Measurements on TbInO3 (P63cm) find a = 6.319, c = 12.295 Å (hexagonal YMnO3 type). r²SCAN+rVV10 gives h-terbium indate a unit-cell parameter a of 6.291 Å and a cell parameter along the c axis of 12.252 Å.
Experimentally, Co3V (P63/mmc) has a = 5.032, c = 12.27 Å (diffraction). r²SCAN gives Co3V (P63/mmc, No. 194) a unit-cell parameter a of 4.974 Å and a cell parameter along the c axis of 12.129 Å.
Experiment gives CeSi (Pnma) a = 8.3, b = 3.955, c = 5.952 Å (diffraction, on the paper's own axes). vdW-DF3-opt2 predicts that cerium monosilicide (Pnma, No. 62) has a unit-cell parameter a of 8.165 Å, a unit cell dimension b of 3.866 Å and a cell parameter along the c axis of 5.810 Å.
In experiments on Hg3AsS4Br (P63mc), a = 7.43, c = 9.364 Å (hexagonal). HSE06+D3 gives Hg3AsS4Br (P63mc, No. 186) a unit-cell parameter a of 7.432 Å and a cell parameter along the c axis of 9.065 Å.
RPBE gives EuKSiS4 (P21, No. 4) a unit-cell parameter a of 6.751 Å, a unit cell dimension b of 6.915 Å, a cell parameter along the c axis of 8.970 Å and a unit-cell angle β of 106.36 deg.
Measurements on CoZr2 (I4/mcm) find a = 6.367, c = 5.513 Å (CuAl2 type). revPBE gives CoZr2 (I4/mcm, No. 140) a unit-cell parameter a of 6.361 Å and a cell parameter along the c axis of 5.570 Å.
As measured, AlTi2C (P63/mmc) has a = 3.04, c = 13.6 Å (powder, XRD). r²SCANh predicts that 211 MAX phase AlTi2C has a unit-cell parameter a of 3.048 Å and a cell parameter along the c axis of 13.683 Å.
Experiment gives Na2MoO4 (Fd-3m) a = 9.108 Å (spinel, 298 K). BLYP gives cubic sodium molybdate a unit-cell parameter a of 9.289 Å.
When PbFe12O19 (P63/mmc) is measured, a = 5.877, c = 23.02 Å (magnetoplumbite (M-type), 298 K). PBE+D3 predicts that magnetoplumbite (lead hexaferrite) (remark: D3 may have made this false) has a unit-cell parameter a of 5.825 Å and a cell parameter along the c axis of 22.917 Å.
Measurements on MnCr2S4 (Fd-3m) find a = 10.129 Å (spinel). r²SCAN+D3 gives spinel manganese thiochromite (remark: D3 may have made this false) a unit-cell parameter a of 10.041 Å.
As measured, Rh2Si (Pnma) has a = 5.41, b = 3.93, c = 7.38 Å (X-ray diffraction, on the paper's own axes). LDA predicts that Rh2Si (Pnma, No. 62) has a unit-cell parameter a of 5.322 Å, a unit cell dimension b of 3.897 Å and a cell parameter along the c axis of 7.349 Å.
Experiment gives PtS2 (P-3m1) a = 3.542, c = 5.043 Å (CdI2 type, single crystal). r²SCAN+rVV10 predicts that 1T-platinum disulfide has a unit-cell parameter a of 3.552 Å and a cell parameter along the c axis of 5.127 Å.